Calculated properties

| crystal | space group | system | method | remark | average volume per atom [Å³/atom] | experiment |
|---|---|---|---|---|---|---|
| Sr2HfTiO6 | Pmm2 | -1.5% biaxial strain in the (100) plane | GGA-PBEsol | - | 12.6 | - |
| B2CoRu | P21/m | - | GGA-PBEsol | - | 8.6 | - |
| Au4FN | I-4m2 | - | GGA-PBEsol | - | 16.5 | - |
| Pt3S6Se2Ta | P2/m | - | PBE+D3(BJ) | - | 18.9 | - |
| Au | C2/m | - | GGA-PBE | - | 18.1 | Au (Fm-3m): volume 16.88 Å³/atom (293 K, diffraction) |
| Li2Se7SrTa2 | I4/mmm | - | GGA-PBE | - | 23.8 | - |
| GeSi3C4 | P3m1 | -0.5% biaxial strain in the (0001) plane | GGA-PBEsol | - | 10.6 | - |
| CCrTaW | P3m1 | - | MACE-MPA-0 (machine-learned potential) | - | 13.3 | - |
| C4Ni4Sm | P42/n | - | GGA-PBE | - | 10.4 | - |
| Ni6GeSi | P4/mmm | -2.4% biaxial strain in the (001) plane | PET-OMat-S (machine-learned potential) | - | 10.8 | - |
| NbOS5TaTl2 | Pmmm | at 2 GPa | PET-OMAD-S (machine-learned potential) | - | 20.3 | - |
| BaP2Pd2 | P4/mmm | at 0.5 GPa | CHGNet 0.3.0 (machine-learned potential) | - | 21.4 | - |
| MoSSe | P63mc | - | PBE+D3(BJ) | - | 18.4 | - |
| PtZn | P63/mmc | - | PET-OMAD-S (machine-learned potential) | - | 16.3 | PtZn (P4/mmm): volume 14.40 Å³/atom (diffraction) |
| Ti3PtSi4 | Pm | +0.8% biaxial strain in the (001) plane | MACE-MPA-0 (machine-learned potential) | - | 14.7 | - |
| LaO3Y | P3m1 | - | DFT-LDA | - | 14.3 | - |
| S4Se4TaW3 | P3m1 | - | GFN1-xTB (tight binding) | - | 17.7 | - |
| B3InN3P | Pmm2 | - | GFN1-xTB (tight binding) | doubtful: it relaxed to a cell whose proportions differ from the given one's by over 8% | 14.8 | - |
| CdZnTeSe | R3m | - | GGA-PBEsol | - | 28.1 | - |
| AsNiSr | P213 | - | GGA-PBE | - | 21.9 | - |
| MgS3Se2Zn4 | R3m | +2.4% uniaxial strain along [1-100] | AM05 | - | 22.1 | - |
| tsumoite (BiTe) | - | -0.8% biaxial strain in the (0001) plane | PET-MAD-S 1.6+D3(BJ) (machine-learned potential) | - | 34.6 | unstrained BiTe (P-3m1): volume 33.89 Å³/atom (diffraction) |
| Si4TaTi2Zr | Cmmm | - | GGA-PBEsol | - | 15.4 | - |
| As2Te3 | C2/m | - | revPBE+D3(BJ) | - | 26.8 | volume 28.45 Å³/atom (diffraction) |
| PbSc2TiO6 | R32 | at 3 GPa | PET-MAD-S 1.6+D3(BJ) (machine-learned potential) | - | 12.3 | - |
| N5Nb2Ta2Zr | R-3m | - | GGA-PBEsol | - | 10.7 | - |
| As2Co2IrNi | P-62m | - | PET-OMat-S (machine-learned potential) | - | 13.1 | - |
| MoN2W | P3m1 | P3m1 order with 6% unlike pairs | GGA-PBEsol | - | 9.9 | - |
| S3Se5Sn4 | Cm | +0.5% uniaxial strain along [100] | GGA-PBE | - | 26.8 | - |
| Al2CoRu | Fm-3m | - | r2SCAN meta-GGA | - | 12.3 | - |
| LaO4Ta | P-4m2 | - | r2SCAN meta-GGA | - | 12.6 | LaO4Ta (Cmc21): volume 13.63 Å³/atom (diffraction) |
| AlCu2InO4 | C2/m | - | MACE-MPA-0 (machine-learned potential) | - | 12.3 | - |